Simulation summary

HSEsol predicts that orthorhombic Ba4Ru3O10 in #64 has a spin moment of ruthenium of 1.18 μB. In experiments on it, the ordered moment is 1 μB (for Ru, neutron powder diffraction). r2SCAN0 predicts that B2 RuGa in #221 has a spin moment of ruthenium of 0.22 μB.